Simulation summary

When Al$_3$NPAs [#44] (-1% strain applied along the [010] axis) is calculated with LAK, the V/N is 17.3 A^3/atom.
When TaAgGa [#129] is calculated with r²SCAN+SOC, the V/N is 17.1 A^3/atom.
When V$_4$Cr$_3$Fe [#5] is calculated with DFT-r2SCAN, the V/N is 12.0 A^3/atom.
When AcScTeO$_6$ [#149] (+1% strain applied along the [0001] axis) is calculated with r²SCANh, the V/N is 14.7 A^3/atom.
When AlW$_3$ [#123] is calculated with DFT-PBEsol, the V/N is 15.3 A^3/atom.
When LuO2 [P-1] is calculated with r²SCAN+rVV10+SOC, the V/N is 12.3 A^3/atom.
We ran r²SCAN+rVV10 on CrMoPt$_8$ [#83] and found that its V/N is 14.9 A^3/atom.
We ran MS0 on Sc$_2$InN$_3$ [#71] (+2% strain applied along the [100] axis) and found that its V/N is 12.1 A^3/atom.
We ran DFT-PBEsol on wurtzite CdSe [#186] ((10-10)-plane biaxial strain: -2%) and found that its V/N is 27.6 A^3/atom. Experimentally, unstrained CdSe (P63mc) has a volume of 28.05 Å³/atom (diffraction).
When IrSCl [#156] is calculated with DFT (LDA), the V/N is 18.5 A^3/atom.
When InGa5P6 [P3m1] is calculated with PET-OMat-S+D3(BJ) (machine-learned potential), the V/N is 21.1 A^3/atom.
When V2MnRu3 [P4/mmm] is calculated with DFT-r2SCAN (remark: not the ground state), the V/N is 13.6 A^3/atom.
When CdTi$_2$C [#8] is calculated with DFT-HSE06, the V/N is 14.9 A^3/atom.
When Ta2Nb2CN [P3m1] (-1% biaxial strain in the (0001) plane) is calculated with PET-MAD-S 1.6 (machine-learned potential), the V/N is 13.6 A^3/atom.
We ran DFT-r2SCAN on Cu2CdGeTe4 [I-42m] and found that its V/N is 28.7 A^3/atom.
When LaInTe$_2$ [#160] (+1% strain applied along the [11-20] axis) is calculated with PET-MAD-S 1.6 (machine-learned potential), the V/N is 38.5 A^3/atom.